Crystal, Space group, Case, Method, Remark, Result, expt.
AlCu, "P1̄, #2", -, r2SCAN, -, formation energy -0.2 eV per atom, "AlCu (η2, C2/m): formation enthalpy = -39.9 kJ/mol"
Pd₂Si, "Fm3̄m, #225", -, r2SCAN, -, calculated bandgap 0.0 eV, "Pd2Si (P-62m): band gap = 0 eV (a metal, no gap)"
CdCl₃Mg₂Sb, "P4/mmm, #123", -, PET-OMAD-S (machine-learned potential), -, C44 23.23 GPa, -
GaB2As3, P3m1, -, PBEsol, -, electronic DOS in a window of about ±0.4 eV centered on the Fermi energy 0.106 states/eV per atom, -
GeS₄Sb₂, "R3m, #160", -, r2SCAN, doubtful: the gap is so narrow that the bands may be inverted, average electron effective mass 0.27 m_e, -
fluorite-type CoSi₂, "Fm3̄m, #225", -, LDA, -, cell length a 5.286 angstrom; density 5.177 g/cm³; mean NN distance 2.289 angstrom, "a = 5.36 Å (fluorite, 298 K), density = 4.9 g/cm³ (cubic, 298 K)"
NiAs-type PbPt, -, -, r2SCAN, -, electronic DOS in a window of about ±0.2 eV centered on the Fermi energy 0.471 states/eV per atom, -
O₆Si₂SnZn, "C2/c, #15", "(100) biaxial strain, ε_∥ = +2.25%, ε_⊥ = 0", PBEsol, -, average electron effective mass 1.01 m_e, -
N₂SrZr, "R3̄m, #166", (0001)-plane biaxial strain: -0.8%, PET-MAD-S 1.6 (machine-learned potential), -, strain-induced change in total energy 2.221 meV per atom; average of the two in-plane principal stresses (tension taken as positive) -3.068 GPa, -
B1 BaTe, -, -, PET-OMat-S+D3(BJ) (machine-learned potential), -, isotropic aggregate V_P 3.222 km s⁻¹; aggregate shear-wave velocity V_S 1.819 km s⁻¹; Debye temperature from elastic constants 172.2 K, -
Ag₂GeNiO₄, "Pmm2, #25", (001)-plane biaxial strain: +2%, vdW-DF2, -, net magnetization 0.1 μB/atom, -
C₃Ge₃Si₂, "Pm, #6", "(100) biaxial strain, ε_∥ = +2.4%, ε_⊥ = 0", LDA, -, electronic DOS in a window of about ±0.2 eV centered on the Fermi energy 0.036 states/eV per atom, -
galena (PbS), -, -, PBE, -, VRH shear modulus G 31.13 GPa; E_VRH 78.57 GPa; C11 130.6 GPa; C12 17.14 GPa; C44 20.34 GPa, "shear modulus = 27.9 GPa (isotropic average of measured elastic constants), Young's modulus = 84 GPa (cubic, 293 K, polycrystal average from single-crystal data), C11 = 124 GPa, C12 = 29.8 GPa (cubic), C44 = 24.8 GPa (300 K)"
PtGeSeTe, P4/mmm, -, WC, -, electronic DOS in a window of about ±0.2 eV centered on the Fermi energy 0.380 states/eV per atom; mean Fermi speed 9.831 10⁵ m/s, -
LaNaO₆Zr₂, "Imm2, #44", -, PBE, -, volume per atom 14 Å3/atom, -
KF, Fm-3m, -2% uniaxial strain along [001], revPBE+D3(BJ), -, average electron effective mass 0.56 m_e, -